[PET-MAD-S 1.6 (machine-learned potential)] TlAl₃Mg₁₀ (space group Cm): frequency of the lowest Γ-point optical mode (negative values denote imaginary frequencies) = 59.47 1/cm
[SevenNet-l3i5 (machine-learned potential)] PbGeSiS₆ (space group P2): frequency of the lowest Γ-point optical mode (negative values denote imaginary frequencies) = -60.38 1/cm
[PBE+D3] AgNaClBr (space group R3m), +3% equibiaxial strain in (0001): frequency of the lowest Γ-point optical mode (negative values denote imaginary frequencies) = 64.67 1/cm
[MACE-MPA-0 (machine-learned potential)] SnGeO₃ (space group Cm): frequency of the lowest Γ-point optical mode (negative values denote imaginary frequencies) = 57.85 1/cm
[GGA-PBEsol] CoLaO₂Se (space group Pmm2): frequency of the lowest Γ-point optical mode (negative values denote imaginary frequencies) = 113.7 1/cm
[MACE-MPA-0+D3(BJ) (machine-learned potential)] BiIn2GaO6 (space group R3): frequency of the lowest Γ-point optical mode (negative values denote imaginary frequencies) = 108.9 1/cm
[PET-OMat-S (machine-learned potential)] RuTaC₂ (space group P4/mmm): frequency of the lowest Γ-point optical mode (negative values denote imaginary frequencies) = -182.7 1/cm
[PET-MAD-S 1.6 (machine-learned potential)] Zn₂STe (space group P3m1), 1.5 GPa: frequency of the lowest Γ-point optical mode (negative values denote imaginary frequencies) = 55.77 1/cm
[GFN1-xTB (tight binding)] PtS2 (space group P-3m1), +0.8% uniaxial strain along [1-100]: frequency of the lowest Γ-point optical mode (negative values denote imaginary frequencies) = 187.5 1/cm
[PBE+D3(BJ)] AlAgH₄ (space group I4₁/a), same cell size and shape as NaAlH₄: frequency of the lowest Γ-point optical mode (negative values denote imaginary frequencies) = -80.97 1/cm
[PET-OMat-S+D3(BJ) (machine-learned potential)] GaYN₂ (space group I4₁/amd), same cell size and shape as YScN₂: frequency of the lowest Γ-point optical mode (negative values denote imaginary frequencies) = -209.4 1/cm
[GGA-PBEsol] Li2TaNbO6 (space group Amm2), at 10 GPa: frequency of the lowest Γ-point optical mode (negative values denote imaginary frequencies) = -93.54 1/cm, mean high-frequency relative permittivity = 3.583, directionally averaged long-wavelength refractive index = 1.893
[GGA-PBEsol] LaBi2O4Cl (space group P4/mmm), +2.25% shear strain between [110] and [001]: frequency of the lowest Γ-point optical mode (negative values denote imaginary frequencies) = 51.18 1/cm
[r²SCAN] In₄CuAg (space group I422), uniaxial strain ∥ [001]: +1%: frequency of the lowest Γ-point optical mode (negative values denote imaginary frequencies) = 57.92 1/cm
[PET-OMat-S (machine-learned potential)] wurtzite CdTe (space group P63mc), +1% biaxial strain in the (0001) plane: frequency of the lowest Γ-point optical mode (negative values denote imaginary frequencies) = 29.40 1/cm
[SevenNet-0 (machine-learned potential)] L12 InMg₃ (space group Pm3̄m): frequency of the lowest Γ-point optical mode (negative values denote imaginary frequencies) = 101.9 1/cm
[SevenNet-0 (machine-learned potential)] fluorite-type CoSi2 (space group Fm-3m), -3% biaxial strain in the (001) plane: frequency of the lowest Γ-point optical mode (negative values denote imaginary frequencies) = 193.3 1/cm
[GGA-PBE] alpha-quartz GeO2 (space group P3221): frequency of the lowest Γ-point optical mode (negative values denote imaginary frequencies) = 111.6 1/cm, mean high-frequency relative permittivity = 3.125, directionally averaged long-wavelength refractive index = 1.768, Δn (ne − no) = 0.031 [lab value: refractive index 1.71 (hexagonal), size of the birefringence 0.04 (hexagonal); GeO2 (P42/mnm): electronic permittivity 4.1 (in the basal plane)]
[SevenNet-l3i5 (machine-learned potential)] Ti₃ZrO₈ (space group Cmmm), +4.5% shear, axes [100] and [010]: frequency of the lowest Γ-point optical mode (negative values denote imaginary frequencies) = -139.9 1/cm
[LDA] In2S3 (space group R-3m), -1.5% biaxial strain in the (0001) plane: frequency of the lowest Γ-point optical mode (negative values denote imaginary frequencies) = -72.11 1/cm
[MACE-MPA-0 (machine-learned potential)] Pb₂GeSe₃ (space group P3̄m1): frequency of the lowest Γ-point optical mode (negative values denote imaginary frequencies) = -26.72 1/cm
[SevenNet-0 (machine-learned potential)] AlCo₂Nb (space group P4/mmm): frequency of the lowest Γ-point optical mode (negative values denote imaginary frequencies) = 84.69 1/cm
[PBE+D3(BJ)] MoWS₂Se₂ (space group P3m1): frequency of the lowest Γ-point optical mode (negative values denote imaginary frequencies) = 29.91 1/cm, mean high-frequency relative permittivity = 13.00, directionally averaged long-wavelength refractive index = 3.606
[MACE-MPA-0 (machine-learned potential)] BaLa3As3S (space group P-6m2): frequency of the lowest Γ-point optical mode (negative values denote imaginary frequencies) = 45.92 1/cm